BaIrRhP2 [I-4m2]; HSE; C$_{33}$: 134.3 GPa; C$_{44}$: 37.99 GPa; ν (Hill average): 0.259; longitudinal sound velocity v$_l$ (polycrystalline): 4.742 km s⁻¹; transverse sound velocity v$_t$ of the polycrystalline aggregate: 2.706 km s⁻¹; Debye temperature from elastic constants: 332.2 K
MgGa$_2$HfO$_6$ [R3, no. 146]; GGA-PBEsol; atomic volume: 10.5 Å3/atom
Sn$_2$TiSiO$_6$ [R3, no. 146]; rVV10; atomic volume: 14.9 Å3/atom
orthorhombic BiVO$_4$; GGA-PBEsol; static k value: 45.4 [experiment: BiVO4 (C2/c): static permittivity 68 (polycrystal, microwave measurement at 5 GHz)]
CrB2 [R-3m]; r²SCAN; density ρ: 5.265 g cm⁻³; average nearest-neighbor distance ⟨d$_{NN}$⟩: 1.851 Å; lattice constant a: 2.904 Å; lattice constant c: 19.08 Å; mean distance between the chromium site and the 10 closest atoms: 2.189 Å [experiment: CrB2 (P6/mmm): density 5.22 g/cm³ (pycnometry)]
Ag$_3$AuTeSe [R3, no. 146], +1.6% biaxial strain in the (0001) plane; PET-MAD-S 1.6 (machine-learned potential); strain energy E$_s$: 2.577 meV atom⁻¹; avg. in-plane stress (+ = tension): 1.062 GPa
BaSrSi4 [F-43m], on the lattice of BaSrAl4; r²SCAN; computed electronic band gap: 0.45 eV
Ga4Al2N4SbP [Cm]; HSE; enthalpy of formation: -0.34 eV/atom
AlInGa2S4Se2 [P1]; vdW-DF2; enthalpy of formation: -0.81 eV/atom
Ca$_2$CuO$_3$ [Immm, no. 71], -2% uniaxial strain along [100]; r²SCAN; distance from copper to the furthest atom in its first coordination sphere: 1.939 Å; average transverse strain: 0.228 %
BaNbSbO$_6$ [Cm, no. 8]; r²SCAN; atomic volume: 15.9 Å3/atom
CdIn2SiN4 [I-42m], at 15 GPa; r²SCAN (remark: without LO-TO splitting); highest Γ-point phonon frequency: 865 cm⁻¹